We ran r2SCAN on ThSi2-type USi₂ and found that its a is 3.865 Å, its lattice constant c is 14.08 Å, its mass per unit volume is 9.287 g/cc, its ⟨d_NN⟩ is 2.514 Å and its minimum atomic pair distance r_min is 2.288 Å. In the lab, it shows a = 3.922, c = 14.154 Å (diffraction) and a density of 8.98 g/cm³ (body-centred tetragonal, theoretical density).
When a copper-on-nickel substitution (Cu_{Ni}) in Rb₂CdNiF₆ (Fm-3m) (1-in-4 replacement) is calculated with r2SCAN (remark: not the ground state), the a is 8.468 Å, the mean distance between the dopant and its 6 nearest neighbours is 2.023 Å and the volume change per atom is 0.176 %.
When TiV₅W₂ (I4/mmm) is calculated with r2SCAN, the a is 6.120 Å and the lattice constant c is 6.105 Å.
We ran r2SCAN on an antimony-on-mercury substitution (Sb_{Hg}) (site 1 of 2) in MgHgSe₂ (P1) (1-in-8 replacement) and found that its a is 4.062 Å, its cell length b is 6.706 Å, its lattice constant c is 8.135 Å, its mean distance between the dopant and its 3 nearest neighbours is 2.617 Å and its volume change per atom is 1.463 %.
We ran r2SCAN on a gallium-on-silicon substitution (Ga_{Si}) (next to 3 Ni and 6 Ti) in TiNiSi (P-62m) (1-in-9 replacement) and found that its a is 6.074 Å, its lattice constant c is 3.673 Å, its mean distance between the dopant and its 9 nearest neighbours is 2.533 Å and its volume change per atom is 0.733 %.
We ran r2SCAN on In₇AlSb₈ (P1) and found that its a is 4.625 Å, its cell length b is 10.23 Å and its lattice constant c is 12.17 Å.
We ran r2SCAN on Ag substituting for In (14-fold site) in SrSc2In3 (P4/mmm) (1 in 12) and found that its a is 3.644 Å, its lattice constant c is 11.45 Å, its mean distance between the dopant and its 14 nearest neighbours is 3.262 Å and its volume change per atom is -0.950 %.
We ran r2SCAN+D3(BJ) on Bi substituting for As in ScAsS3 (Pnma) (1 in 8) and found that its a is 9.487 Å, its cell length b is 3.640 Å, its lattice constant c is 12.86 Å, its mean distance between the dopant and its 3 nearest neighbours is 2.658 Å and its volume change per atom is 0.729 %.
We ran r2SCAN on a cadmium-on-zinc substitution (Cd_{Zn}) (site 3 of 3) in Zn₃Mo₂O₉ (P2₁/m) (1-in-6 replacement) and found that its a is 7.811 Å, its cell length b is 7.195 Å, its lattice constant c is 8.352 Å, its mean distance between the dopant and its 5 nearest neighbours is 2.204 Å and its volume change per atom is 2.607 %.
When Hg substituting for Ga (site 2 of 2) in Ga6N3P2As (C222) (16.7% Hg) is calculated with r2SCAN, the a is 5.143 Å, the cell length b is 14.97 Å, the lattice constant c is 5.094 Å, the mean distance between the dopant and its 2 nearest neighbours is 2.304 Å and the volume change per atom is 4.725 %.
We ran r2SCAN on Na2TlBiI6 (R3) and found that its a is 8.096 Å and its lattice constant c is 22.37 Å.
When an yttrium-on-lanthanum substitution (Y_{La}) in LaPd₂Sb₂ (Cmme) (1-in-6 replacement) is calculated with r2SCAN, the a is 6.597 Å, the cell length b is 6.613 Å, the lattice constant c is 10.47 Å, the mean distance between the dopant and its 18 nearest neighbours is 3.560 Å and the volume change per atom is -0.561 %.
We ran r2SCAN on a tungsten-on-bismuth substitution (W_{Bi}) in La₃BiO (R-3m) (1-in-7 replacement) and found that its a is 7.156 Å, its lattice constant c is 8.794 Å, its mean distance between the dopant and its 12 nearest neighbours is 3.444 Å and its volume change per atom is -0.363 %.
We ran r2SCAN on Ni substituting for Cu (site 2 of 3) in Cu2O3 (Cmmm) (1 in 12) and found that its a is 7.297 Å, its cell length b is 9.411 Å, its lattice constant c is 2.861 Å, its mean distance between the dopant and its 4 nearest neighbours is 1.788 Å and its volume change per atom is -0.588 %.
We ran HSE06+D3 on AsSBr (P2₁/m) and found that its a is 6.308 Å, its cell length b is 3.710 Å, its lattice constant c is 6.719 Å, its mass per unit volume is 3.947 g/cc, its ⟨d_NN⟩ is 2.430 Å and its avg. distance from S to its 3 NNs is 2.432 Å.
When a magnesium-on-calcium substitution (Mg_{Ca}) in CaWO₄ (C2/c) (1-in-4 replacement) is calculated with r2SCAN, the a is 7.316 Å, the cell length b is 11.15 Å, the lattice constant c is 5.176 Å, the mean distance between the dopant and its 8 nearest neighbours is 2.341 Å and the volume change per atom is -4.111 %.
When Hf₄Ni₃Cu (Pm) is calculated with r2SCAN, the a is 5.316 Å, the cell length b is 4.085 Å, the lattice constant c is 6.475 Å, the mass per unit volume is 12.20 g/cc, the ⟨d_NN⟩ is 2.625 Å and the avg. distance from Cu to its 9 NNs is 2.683 Å.
We ran r2SCAN on an iron-on-aluminum substitution (Fe_{Al}) (next to 2 As and 2 P) in In₆Al₂P₅As₃ (P1) (1-in-4 replacement) and found that its a is 4.148 Å, its cell length b is 7.182 Å, its lattice constant c is 14.37 Å, its mean distance between the dopant and its 4 nearest neighbours is 2.419 Å and its volume change per atom is -0.173 %.
When In₂TeS₅ (P1) is calculated with r2SCAN, the a is 6.735 Å, the cell length b is 6.739 Å, the lattice constant c is 6.822 Å, the mass per unit volume is 3.709 g/cc, the ⟨d_NN⟩ is 2.416 Å and the avg. distance from In to its 4 NNs is 2.511 Å.
When Ba2MgAl2As4 (C2/m) is calculated with r2SCAN, the a is 15.90 Å, the cell length b is 4.059 Å, the lattice constant c is 7.591 Å, the mass per unit volume is 4.675 g/cc, the ⟨d_NN⟩ is 2.679 Å and the lattice angle β of the conventional cell is 108.8 °.
We ran r2SCAN on Ba3SrTa2O9 (P-3m1) and found that its a is 5.968 Å, its mass per unit volume is 7.136 g/cc, its ⟨d_NN⟩ is 2.185 Å and its avg. distance from Ta to its 6 NNs is 2.016 Å. In experiments on it, a = 5.95, c = 7.47 Å (powder).
When a lead-on-copper substitution (Pb_{Cu}) in Cu₂InGaS₄ (I-42m) (1-in-8 replacement) is calculated with r2SCAN, the a is 5.540 Å, the lattice constant c is 10.93 Å, the mean distance between the dopant and its 4 nearest neighbours is 2.760 Å and the volume change per atom is 5.718 %.
When HfPd2 (I4/mmm) is calculated with r2SCAN, the a is 3.399 Å, the lattice constant c is 8.717 Å, the mass per unit volume is 12.91 g/cc, the ⟨d_NN⟩ is 2.783 Å and the avg. distance from Hf to its 14 NNs is 2.984 Å. Measurements on it find a = 3.399, c = 8.658 Å (MoSi2 type).
When Rh substituting for Pt in TiPtS4 (P-3m1) (1 in 6) is calculated with r2SCAN+D3(BJ), the a is 3.483 Å, the lattice constant c is 21.37 Å, the mean distance between the dopant and its 6 nearest neighbours is 2.353 Å and the volume change per atom is -2.279 %.
When MgPd6Zn5 (Cmmm) is calculated with r2SCAN, the a is 4.115 Å, the cell length b is 12.38 Å and the lattice constant c is 6.668 Å.
We ran PBEsol on a (10-10) film of V₆Au (parent-cubic {541} orientation, with a thickness of about 10 Å) and found that its a is 2.632 Å, its cell length b is 11.15 Å, its ⟨d_NN⟩ is 2.448 Å and its thickness between the outermost atoms is 8.717 Å.
We ran r2SCAN on Ag₂CuSnSe₄ (I-42m) and found that its a is 5.705 Å, its lattice constant c is 12.48 Å, its mass per unit volume is 5.835 g/cc, its ⟨d_NN⟩ is 2.476 Å and its minimum atomic pair distance r_min is 2.399 Å.
When a (10-10) film of MgRh₂ (thickness ≈ 13 Å) is calculated with PBEsol, the a is 5.086 Å, the cell length b is 8.315 Å, the ⟨d_NN⟩ is 2.626 Å and the thickness between the outermost atoms is 11.84 Å.
When Zr₃Ti₂N₅ (I4/mmm) is calculated with r2SCAN, the a is 3.164 Å, the lattice constant c is 22.32 Å, the mass per unit volume is 6.531 g/cc, the ⟨d_NN⟩ is 2.191 Å and the minimum atomic pair distance r_min is 2.174 Å.
When a vanadium-on-tungsten substitution (next to 6 Se) in W₃MoSe₃Te₅ (P3m1) (1-in-9 replacement) is calculated with r2SCAN+rVV10, the a is 3.452 Å, the lattice constant c is 27.45 Å, the mean distance between the dopant and its 6 nearest neighbours is 2.525 Å and the volume change per atom is -0.312 %.
When Al2B4N5As (Cm) is calculated with r2SCAN, the a is 15.01 Å, the cell length b is 2.881 Å and the lattice constant c is 5.013 Å.
When Hf substituting for Ta (site 1 of 2) in Ta2WMoC4 (P3m1) (1 in 8) is calculated with r2SCAN, the a is 2.982 Å, the lattice constant c is 11.41 Å, the mean distance between the dopant and its 6 nearest neighbours is 2.310 Å and the volume change per atom is 0.736 %.